crystal  symmetry  case  measured  method  remark  result
zinc-blende gallium mononitride  F-43m  -  -  r²SCAN  -  max. Γ phonon freq. (computed cell) 686.1 cm-1
rock-salt ZrN  Fm-3m  -1.6% biaxial strain in the (111) plane  unstrained ZrN (Fm-3m): volume = 11.99 Å³/atom (diffraction)  r²SCAN  -  atomic volume 12 A^3/atom
orthorhombic ordered PbS0.25Se0.5Te0.25  Cmmm  -  -  DFT-LDA  -  atomic volume 28 A^3/atom
tetragonal Mg2Pd3Zn  P4/mmm  -  -  AM05  -  formation enthalpy -0.6 eV atom⁻¹
monoclinic CuHg2GaTe3S  Cm  (001) biaxial strain, ε∥ = +3.6%, ε⊥ = 0  -  HSE  -  computed minimum vertical band gap 0.575 eV; strain energy per atom 20.90 meV per atom; mean in-plane stress (negative in compression) 2.855 GPa
stannite Cu2HgSnSe4  I-42m  uniaxial strain ε = +1% along [110]  unstrained Cu2HgSnSe4 (tetragonal, I-42m): a = 5.829, c = 11.418 Å (XRD), density = 6.514 g/cm³ (calculated from X-ray lattice parameters)  r²SCAN  -  cell length a 5.894 Å; lattice parameter c 11.40 Å; ρ 6.390 g/cm³; average nearest-neighbor distance ⟨dNN⟩ 2.475 Å; distance from mercury to the closest atom in its first coordination shell 2.688 Å; distance from Hg to its farthest first-shell neighbor 2.690 Å
monoclinic ordered LiGaS1.5Se0.5  C2  -  -  r2SCAN+D3(BJ)-ATM  -  one-third of the trace of the high-frequency dielectric tensor 4.768; direction-averaged n(0) 2.184
monoclinic ordered MgPbSe1.5Te0.5  Cm  -  -  r²SCAN  -  conduction-band effective mass 0.30 m₀
triclinic ordered Al0.25In0.75P0.5As0.25Sb0.25  P1  -  -  PBEsol+D3  doubtful: it includes the strain energy of another functional's geometry  formation enthalpy -0.2 eV atom⁻¹
trigonal NbSnPtS6  P3m1  -  -  r²SCAN  doubtful: it includes the strain energy of another functional's geometry  formation enthalpy -0.7 eV atom⁻¹
monoclinic Cr2GaC (chromium gallium carbide)  C2/m  -  Cr2GaC (P63/mmc): density = 6.81 g/cm³ (theoretical density from lattice parameters)  GGA-PBEsol  -  cell length a 4.914 Å; length of lattice vector b 2.838 Å; lattice parameter c 6.494 Å; ρ 7.035 g/cm³; average nearest-neighbor distance ⟨dNN⟩ 2.122 Å; average distance between Ga and its 12 nearest neighbours 2.751 Å
rhombohedral RaSrBr4  R-3m  (0001) plane strained biaxially by +2%  -  r²SCAN  -  strain energy per atom 2.883 meV per atom; mean in-plane stress (negative in compression) 0.610 GPa
tetragonal PtAl4  I4/mmm  -  -  DFT-LDA  -  computed E_gap 0.0 eV
Zn5NiO6  C2/m  -  -  GGA-PBEsol  -  bulk modulus K 192 GPa
Nb2V2CN3  P3m1  -  -  optPBE-vdW  -  density of electronic states g(E) within roughly 0.2 eV on either side of the Fermi level 0.549 states/eV per atom
monoclinic GaAl3N3P  Cm  -  -  PET-MAD-S 1.6 (machine-learned potential)  -  formation enthalpy -0.9 eV atom⁻¹
hexagonal Ti (titanium)  P6/mmm  uniaxial strain ε = +0.75% along [0001]  -  r²SCAN  -  average transverse strain -0.133 %
hexagonal LiBaP  P-6m2  -  -  GGA-PBEsol  -  ρ 3.977 g/cm³; average nearest-neighbor distance ⟨dNN⟩ 2.799 Å; cell length a 4.366 Å; lattice parameter c 4.433 Å; average P-site bond length (3 nearest neighbors) 2.521 Å
monoclinic BaZnH2O2At2  Cm  -  -  DFT-LDA  -  atomic volume 22 A^3/atom
orthorhombic ZnCd2Te3  Cmc2_1  -  -  HISS+SOC  -  computed E_gap 1.8 eV
tetragonal ZrTe (zirconium monotelluride)  P4/nmm  -  -  GGA-PBEsol  -  density of electronic states g(E) within roughly 0.4 eV on either side of the Fermi level 0.531 states/eV per atom; max. Γ phonon freq. (computed cell) 208.3 cm-1
hexagonal PtRh  P-6m2  -  -  AM05  -  computed E_gap 0.0 eV
monoclinic InGa3AsN3  Pm  -  -  DFT-LDA  doubtful: it includes the strain energy of another functional's geometry  formation enthalpy -0.4 eV atom⁻¹
cubic Fr2NaTlF6  Fm-3m  -  -  r²SCAN  -  formation enthalpy -2.7 eV atom⁻¹